Simulation summary

* BeCd₂PbSe₄ [Pmm2, #25], at the lattice parameters of BeCd₂HgSe₄: HSE06@PBE calculated band-gap energy 1.2 eV
* ordered Ta₀.₅Nb₀.₅Al₃ [P4/mmm, #123]: WC calculated band-gap energy 0.0 eV
* cubic perovskite PbZrO₃: PBE+U calculated band-gap energy 2.3 eV
* PtPdAuCd [P2/m, #10], biaxial ε∥ = -1.5%, (001) plane: DFT-PBEsol calculated band-gap energy 0.0 eV
* HfSSe [R3m]: PBE0@PBE calculated band-gap energy 1.4 eV
* HfS2 [Pa-3]: HSE06@PBE calculated band-gap energy 1.4 eV; vs expt.: HfS2 (1T, CdI2-type, P-3m1): band gap 1.99 eV (300 K, optical absorption)
* GaAlAsSb [P3m1, #156]: rSCAN calculated band-gap energy 0.0 eV
* Ag3Cu2NiPb2 [Amm2], on the lattice of Ag3Cu2NiSn2: DFT-PBE calculated band-gap energy 0.0 eV
* Sr₂GeMnO₆ [P3̄m1, #164], external pressure of 1.5 GPa: PBEsol0 (remark: not the ground state) calculated band-gap energy 4.7 eV
* hexagonal BN, biaxial ε∥ = -1.5%, (0001) plane: GW (G0W0@PBE) calculated band-gap energy 5.3 eV; vs expt.: unstrained BN (hexagonal, P63/mmc): band gap 5.9 eV
* Ca₂ScMnBi₄ [P4̄m2, #115]: RPBE calculated band-gap energy 0.0 eV
* GaNbO4 [Cmmm], +1% biaxial strain in the (001) plane: HSE06@PBE calculated band-gap energy 3.4 eV